First-principles data

Within PET-OMat-S (machine-learned potential), NbVNi4 [Cmmm] (remark: doubtful: the cell and its end members may not have kept one structure) is found to have a ΔH_mix relative to NbNi2 (I4/mmm) and VNi2 (I4/mmm) of 23.03 meV per atom.
Within LDA, FePd [I41/amd] (-0.5% biaxial strain in the (001) plane) is found to have a DOS near E_F (about ±0.2 eV) of 1.026 states/eV per atom, an average band velocity magnitude at E_F of 2.882 10⁵ m/s, a spin polarization ratio near the Fermi energy of -71.81 %, a largest atomic spin magnetic moment of 2.725 Bohr magnetons, a strain-induced change in total energy of 0.491 meV per atom and a ⟨σ_∥⟩ (tension positive) of -1.304 GPa. Measurements on unstrained FePd (CuAuI type, P4/mmm) find an ordered moment of 2.85 μB (for Fe).
O4SiTi [I41/a] was studied in PBEsol (remark: without LO-TO splitting), where its ω_max(Γ) equals 894 cm-1.
Within GAM, Mo3W [Cmmm] is found to have a lowest optical phonon frequency at Γ (imaginary shown as negative) of 115.7 cm-1.
Within SevenNet-l3i5+D3(BJ) (machine-learned potential), rhombohedral S (remark: doubtful: it relaxed to a cell whose proportions differ from the given one's by over 8%) is found to have a lowest optical phonon frequency at Γ (imaginary shown as negative) of 54.55 cm-1.
MgMoSe4 [C2/c] (+3% biaxial strain in (010), no Poisson relaxation) was studied in LDA, where its calculated VBM–CBM gap equals 0.00 eV.
F6FeNb [Fm-3m] (under biaxial strain of +1% in the (001) plane) was studied in r2SCAN (remark: doubtful: the run may have ended in a false, metastable or unconverged electronic or spin state), where its lowest optical phonon frequency at Γ (imaginary shown as negative) equals -973.2 cm-1.
FeTa2V3 [R-3m] was studied in r2SCAN, where its ρ_calc equals 11.03 g/cm3, its nearest-neighbor distance averaged over all atoms equals 2.593 Å, its lattice parameter a equals 4.990 Å, its lattice parameter c equals 11.95 Å and its average of the 6 shortest interatomic distances from the Fe site equals 2.458 Å.
K2Li2SnTe4 [Fmm2] (+1.2% biaxial strain in the (001) plane) was studied in PBEsol (remark: doubtful), where its mean clamped-ion dielectric constant equals 6.835 and its long-wavelength index of refraction (isotropic average) equals 2.614.
Within PET-OMat-S (machine-learned potential), VTl2F4 [I4/mmm] (+1.6% biaxial strain in the (001) plane) (remark: without LO-TO splitting) is found to have an ω_max(Γ) of 388 cm-1.
half-Heusler GePtTi [F-43m] (uniaxially strained by +2% along [111]) was studied in PBEsol, where its calculated VBM–CBM gap equals 0.82 eV.
NZr2 [I41/amd] was studied in r2SCAN, where its lattice parameter a equals 4.522 Å, its lattice parameter c equals 9.632 Å, its ρ_calc equals 6.624 g/cm3, its nearest-neighbor distance averaged over all atoms equals 2.240 Å, its d_min(N–first shell) equals 2.240 Å and its maximum first-shell N–neighbour separation r_max equals 2.267 Å.
Ag2CdCl6Ge [R3] was studied in r2SCAN, where its ρ_calc equals 4.195 g/cm3, its nearest-neighbor distance averaged over all atoms equals 2.616 Å, its lattice parameter a equals 6.798 Å, its lattice parameter c equals 18.20 Å and its average of the 6 shortest interatomic distances from the Cd site equals 2.645 Å.
HgZn3OTe3 [R3m] was studied in PBEsol, where its atomic volume equals 25.1 Å³/atom.
MgCdZn3O5 [Imm2] was studied in HSE06, where its atomic volume equals 12.7 Å³/atom.
AlCl7Se [P1] (at a pressure of 6 GPa) was studied in r2SCAN0, where its calculated lowest direct band-gap energy E_dir equals 4.967 eV.
Within G0W0+BSE, BaNbO6Ta [Cm] is found to have an exciton binding energy (lowest direct state) of 1.130 eV, a lowest bright exciton energy of 5.318 eV and a n_BSE(589 nm) of 1.987.
Within r2SCAN, β-O2Pt [Pnnm] is found to have a lattice parameter a of 4.513 Å, a b of 4.547 Å, a lattice parameter c of 3.157 Å, a ρ_calc of 11.64 g/cm3, a nearest-neighbor distance averaged over all atoms of 2.010 Å and a mean bond length at the Pt site for 6-fold coordination of 2.015 Å. In the lab, it shows a = 4.484, b = 4.539, c = 3.136 Å (experimental value quoted from Range et al. 1987, on the paper's own axes). In the lab, O2Pt (phase not stated) shows a density of 10200 kg/m³ (298 K).
Within r2SCAN+D3(BJ)+SOC, O3Se [P21/c] is found to have an atomic volume of 14.4 Å³/atom. Experiment gives O3Se (P-421c) a volume of 15.32 Å³/atom (diffraction).
Ge2O8TiZr [Immm] was studied in PET-OMAD-S (machine-learned potential), where its G_VRH equals 106.4 GPa, its E_VRH equals 273.7 GPa, its ν (Hill average) equals 0.286, its polycrystalline longitudinal sound velocity equals 8.086 km s⁻¹, its shear sound speed (polycrystalline) equals 4.426 km s⁻¹ and its Debye characteristic temperature from elastic data equals 670.9 K.
O7P2Sr2 [C2/m] (sheared by +3.38% between the [001] and [010] axes) was studied in r2SCAN (remark: without LO-TO splitting), where its ω_max(Γ) equals 1104 cm-1.
zinc-blende MgSe [F-43m] was studied in r2SCAN, where its lattice parameter a equals 5.939 Å, its ρ_calc equals 3.275 g/cm3, its nearest-neighbor distance averaged over all atoms equals 2.571 Å and its mean bond length at the Mg site for 4-fold coordination equals 2.571 Å. Measurements on MgSe (rock salt, Fm-3m) find a density of 4.21 g/cm³.
HgMoO4 [C2/c] was studied in HSE06, where its calculated VBM–CBM gap equals 3.57 eV.
Ti4In2CO [P-3m1] was studied in r2SCAN+SOC, where its atomic volume equals 14.6 Å³/atom.
AgIr7 [P4/mmm] (under biaxial strain of -1.5% in the (110) plane) was studied in r2SCAN, where its atomic volume equals 14.3 Å³/atom.
Within HSE03+SOC, AgAu6Li [Cmmm] is found to have a calculated VBM–CBM gap of 0.00 eV.
Within HSE06, Mo3NbTa2 [Amm2] is found to have a calculated VBM–CBM gap of 0.00 eV.
F6NiSn2 [P-3] was studied in rVV10, where its bulk modulus B_0 equals 43 GPa.
Al2As3Ga [I-4m2] (under biaxial strain of -1.2% in the (110) plane) was studied in HSE06, where its calculated VBM–CBM gap equals 1.97 eV.
AlB2P2Sb [P3m1] was studied in PBEsol, where its atomic volume equals 16.6 Å³/atom.
CsRbHfCl4Br2 [I-4m2] was studied in PBEsol, where its bulk modulus B_0 equals 11 GPa.
BeMg3Te4 [Cm] (-1.5% uniaxial strain along [010]) was studied in PBEsol, where its static k value equals 8.5.